First-principles data

In2Pd3Zn (P4/mmm)
functional: DFT (PBEsol)
remark: without LO-TO splitting
maximum zone-center phonon frequency (no LO-TO splitting): 174 1/cm

Cs4FrHBr4 (I4/m), +3% uniaxial strain along [100]
functional: r2SCAN meta-GGA
remark: without LO-TO splitting
maximum zone-center phonon frequency (no LO-TO splitting): 396 1/cm

TiSe2Br2 (C2/m)
functional: PET-OMAD-S+D3(BJ) (machine-learned potential)
remark: without LO-TO splitting
maximum zone-center phonon frequency (no LO-TO splitting): 331 1/cm

Ag2CdSnS4 (Pm), +4.5% uniaxial strain along [100]
functional: DFT-LDA
remark: without LO-TO splitting
maximum zone-center phonon frequency (no LO-TO splitting): 335 1/cm

SnCu (P6/mmm)
functional: PET-OMat-S (machine-learned potential)
remark: without LO-TO splitting
maximum zone-center phonon frequency (no LO-TO splitting): 200 1/cm

Zn4CdSe3Te2 (R3m)
functional: DFT (PBEsol)
remark: without LO-TO splitting
maximum zone-center phonon frequency (no LO-TO splitting): 229 1/cm

PtCaN (P42/mmc), +4.5% biaxial strain in the (110) plane
functional: HSE06 hybrid DFT
remark: without LO-TO splitting
maximum zone-center phonon frequency (no LO-TO splitting): 879 1/cm

SbSeO (I4/mmm), on the lattice of SbSO
functional: r2SCAN meta-GGA
remark: without LO-TO splitting
maximum zone-center phonon frequency (no LO-TO splitting): 416 1/cm

Zn3HgO4 (P-4m2)
functional: DFT (PBEsol)
remark: without LO-TO splitting
maximum zone-center phonon frequency (no LO-TO splitting): 512 1/cm

ZnCaGeSe4 (I-4)
functional: DFT (PBEsol)
remark: without LO-TO splitting
maximum zone-center phonon frequency (no LO-TO splitting): 284 1/cm

NbTiHfN3 (I4mm), at 1.5 GPa
functional: DFT (PBEsol)
remark: without LO-TO splitting
maximum zone-center phonon frequency (no LO-TO splitting): 640 1/cm

SbF3 (Ama2)
functional: HSE06+D3
remark: without LO-TO splitting
maximum zone-center phonon frequency (no LO-TO splitting): 588 1/cm

AgMoTiHf (P4mm)
functional: HSE06 hybrid DFT
remark: without LO-TO splitting
maximum zone-center phonon frequency (no LO-TO splitting): 289 1/cm

TiIrRhCd (I-4m2), on the lattice of TiIrRhIn
functional: HSE12
remark: without LO-TO splitting
maximum zone-center phonon frequency (no LO-TO splitting): 234 1/cm

2H-WSe2 (P63/mmc), +1.5% biaxial strain in the (0001) plane
functional: r2SCAN+rVV10
remark: without LO-TO splitting
maximum zone-center phonon frequency (no LO-TO splitting): 305 1/cm
experimental value: unstrained WSe2 (P63/mmc): highest zone-centre phonon 310 cm⁻¹ (resonant Raman scattering)

Zr2CdN (R3m)
functional: PET-OMat-S (machine-learned potential)
remark: without LO-TO splitting
maximum zone-center phonon frequency (no LO-TO splitting): 508 1/cm

ZnCdSSe (P3m1)
functional: r2SCAN meta-GGA
remark: without LO-TO splitting
maximum zone-center phonon frequency (no LO-TO splitting): 329 1/cm

NbWSbP (Imm2)
functional: DFT (PBEsol)
remark: without LO-TO splitting
maximum zone-center phonon frequency (no LO-TO splitting): 382 1/cm

NbHf3C2N2 (P4mm)
functional: MACE-MPA-0 (machine-learned potential)
remark: without LO-TO splitting
maximum zone-center phonon frequency (no LO-TO splitting): 573 1/cm

TlK2RbBr4 (P2/m), on the lattice of RbK2TlCl4
functional: DFT (PBEsol)
remark: without LO-TO splitting
maximum zone-center phonon frequency (no LO-TO splitting): 163 1/cm

Au2SrBaP2 (P-3m1), on the lattice of BaSrAg2P2
functional: PET-OMAD-S (machine-learned potential)
remark: without LO-TO splitting
maximum zone-center phonon frequency (no LO-TO splitting): 200 1/cm

AlIn3NP3 (Cm), +5.4% shear strain between [001] and [010]
functional: MACE-MPA-0 (machine-learned potential)
remark: without LO-TO splitting
maximum zone-center phonon frequency (no LO-TO splitting): 491 1/cm

IrRbCs2O6 (Fm-3m)
functional: MACE-MPA-0+D3(BJ) (machine-learned potential)
remark: without LO-TO splitting
maximum zone-center phonon frequency (no LO-TO splitting): 764 1/cm

PdRhSc2 (P4/mmm)
functional: r2SCAN meta-GGA
remark: without LO-TO splitting
maximum zone-center phonon frequency (no LO-TO splitting): 288 1/cm

AgFeSe2 (I-42d), on the lattice of AgFeS2
functional: r2SCAN meta-GGA
remark: without LO-TO splitting
maximum zone-center phonon frequency (no LO-TO splitting): 328 1/cm

CuRuZr4 (Cmmm), -0.5% biaxial strain in the (100) plane
functional: DFT (PBEsol)
remark: without LO-TO splitting
maximum zone-center phonon frequency (no LO-TO splitting): 230 1/cm

PtS (P42/mmc), -1.6% biaxial strain in the (110) plane
functional: optB86b-vdW
remark: without LO-TO splitting
maximum zone-center phonon frequency (no LO-TO splitting): 473 1/cm

Li2GeO3 (Cc)
functional: r2SCAN meta-GGA
remark: without LO-TO splitting
maximum zone-center phonon frequency (no LO-TO splitting): 798 1/cm

Zn2Pb2SeSTe2 (Pm), on the lattice of Pb2Sn2SeSTe2
functional: PET-MAD-S 1.6 (machine-learned potential)
remark: doubtful: a control may not isolate what it is meant to, or may not be quite as described; without LO-TO splitting
maximum zone-center phonon frequency (no LO-TO splitting): 316 1/cm

beta-V2O5, -2.4% biaxial strain in the (001) plane
functional: rVV10
remark: without LO-TO splitting
maximum zone-center phonon frequency (no LO-TO splitting): 1051 1/cm
experimental value: unstrained V2O5 (P21/m): highest zone-centre phonon 1017 cm⁻¹ (powder, Raman spectroscopy)

SrLiSb (P63/mmc)
functional: SevenNet-l3i5+D3(BJ) (machine-learned potential)
remark: without LO-TO splitting
maximum zone-center phonon frequency (no LO-TO splitting): 347 1/cm

La2AuGe (Fm-3m)
functional: SevenNet-l3i5 (machine-learned potential)
remark: without LO-TO splitting
maximum zone-center phonon frequency (no LO-TO splitting): 98 1/cm